First-principles data

- monoclinic P2Te3 in C2/m, monoclinic: HSE06+D3(BJ) (remark: doubtful: the gap is so narrow that the bands may be inverted) hole mass (harmonic mean over directions) 0.110 m_e
- hexagonal LiSr2AgAs2 in P-6m2, hexagonal: r2SCAN hole mass (harmonic mean over directions) 0.112 m_e
- chalcopyrite ZnSiAs2 in I-42d, at 6 GPa: GW (G0W0 from r2SCAN) theoretical band gap 1.5 eV [observed: ZnSiAs2 (chalcopyrite, I-42d) at ambient pressure: band gap 1.7 eV (300 K, direct)]
- YMoN3 in Ama2: M06-2X theoretical smallest direct gap 5.143 eV
- cubic Ca6Mg2N in Fm-3m, cubic: PBEsol (remark: without LO-TO splitting) highest zone-center phonon frequency 322 cm⁻¹
- orthorhombic KLiTlTaSe4 in I222, orthorhombic: r2SCAN (remark: doubtful) mean electron effective mass 0.92 electron masses
- tetragonal Ti2AuAg3 in P4mm, tetragonal, same cell size and shape as Sc2AuAg3: r2SCAN+rVV10 net magnetic moment 0.2 μB per atom
- rhombohedral LiIrBi2O6 in R3, rhombohedral: vdW-DF-C09 formation energy -1.5 eV per atom
- rhombohedral CdSrBiAsO6 in R3, rhombohedral: PET-MAD-S 1.6 (machine-learned potential) shear modulus (Hill average) 59.98 GPa, Young's modulus (Hill average) 157.6 GPa, elastic constant C11 246.6 GPa, elastic constant C12 108.9 GPa, elastic constant C13 88.40 GPa, elastic constant C33 209.4 GPa
- orthorhombic Hf2AlSi2 in Immm, orthorhombic: r2SCAN volume 17 Å³ per atom
- orthorhombic TaVCN in Imm2, orthorhombic: MACE-MPA-0 (machine-learned potential) (remark: without LO-TO splitting) highest zone-center phonon frequency 497 cm⁻¹
- tetradymite-type Sb2SeTe2, under +6.75% shear between [1-100] and [0001]: optPBE-vdW (remark: without LO-TO splitting) highest zone-center phonon frequency 173 cm⁻¹ [observed: unstrained Sb2SeTe2 (rhombohedral tetradymite-type, R-3m): highest zone-centre phonon 168 cm⁻¹ (300 K, polarised micro-Raman)]
- rhombohedral Ta2W3Ti2 in R-3m, rhombohedral: PBEsol lowest optical phonon at the zone centre (negative if imaginary) 98.26 cm⁻¹, resistivity from phonons at 300 K (in the basal plane) 27.29 μΩ cm, resistivity from phonons at 300 K (along c) 28.34 μΩ cm, electron-phonon coupling constant λ 0.825, electrons' mean free path at 300 K 2.945 nm
- monoclinic Pb2ZnO2Cl2 in C2/m, monoclinic: LDA theoretical band gap 2.3 eV
- trigonal Pb3SnS2Te2 in P3m1, trigonal, at p = 6 GPa: PBEsol lowest optical phonon at the zone centre (negative if imaginary) -26.12 cm⁻¹
- W7Ge in Pm-3, on the lattice of V7Ge: OFR2 density of states within about 0.2 eV of the Fermi level 0.535 states/eV per atom
- In4AlAsN2Sb2 in Cm: r2SCAN density of states within about 0.4 eV of the Fermi level 0.130 states/eV per atom
- orthorhombic ordered RhCd0.5Zn1.5 in Cmmm, orthorhombic: revTPSS density of states within about 0.2 eV of the Fermi level 0.327 states/eV per atom
- Pt2Mo-type MoNi2: r2SCAN density of states within about 0.2 eV of the Fermi level 0.680 states/eV per atom, mean Fermi velocity 4.019 10⁵ m/s, shear modulus (Hill average) 100.0 GPa, Young's modulus (Hill average) 265.3 GPa, Poisson's ratio (Hill average) 0.326, longitudinal speed of sound in a polycrystal 6.288 km/s
- LaAg3Zn2 in P6/mmm, on the lattice of LaPt3Zn2: PBEsol density of states within about 0.2 eV of the Fermi level 0.520 states/eV per atom, Drude plasma energy (mean over directions) 5.112 eV, Drude plasma energy (in the basal plane) 4.111 eV, Drude plasma energy (along c) 6.678 eV, resistivity times mean free path, ρλ (mean over directions) 11.37 10⁻¹⁶ Ω m², resistivity times mean free path, ρλ (in the basal plane) 15.37 10⁻¹⁶ Ω m²
- VSi2 in Fddd: PBEsol volume 12 Å³ per atom [observed: VSi2 (P6422): volume 12.82 Å³/atom (diffraction)]
- Zr2Ti2CoIrSi4 in C222: PBEsol+DMFT theoretical band gap 0.0 eV
- hexagonal PtCd5 in P-6m2, hexagonal: LDA (VWN) theoretical band gap 0.0 eV
- tetragonal Ba2SrLa3Ca6 in I4mm, tetragonal, +3% (110) biaxial strain: vdW-DF3-opt1 volume 43 Å³ per atom
- orthorhombic TiRuAgPt in Pmmm, orthorhombic: PBEsol (remark: without LO-TO splitting) highest zone-center phonon frequency 231 cm⁻¹
- trigonal Ru2Al7 in P-31m, trigonal: PET-OMat-S (machine-learned potential) volume 15 Å³ per atom
- trigonal ordered Sn0.25Si0.75 in P-3m1, trigonal, at p = 6 GPa: r2SCAN volume 22 Å³ per atom
- ScInSb2Se2Te4 in Pm: SCAN theoretical band gap 0.0 eV
- tetragonal Ca2IrCdC in P4/mmm, tetragonal: HSEsol theoretical band gap 0.0 eV
- tetragonal In2Al2PSb3 in P-4m2, tetragonal: PBEsol+D3(BJ) (remark: doubtful: it includes the strain energy of another functional's geometry) formation energy 0.0 eV per atom
- cubic V3W5 in Im-3m, cubic, -1.5% (110) biaxial strain: PET-OMat-S (machine-learned potential) energy relative to the unstrained cell 7.502 meV/atom, mean in-plane stress, positive in tension -5.530 GPa
- orthorhombic SrGa2Se2Te2 in Cccm, orthorhombic: PBEsol mean electron effective mass 0.31 electron masses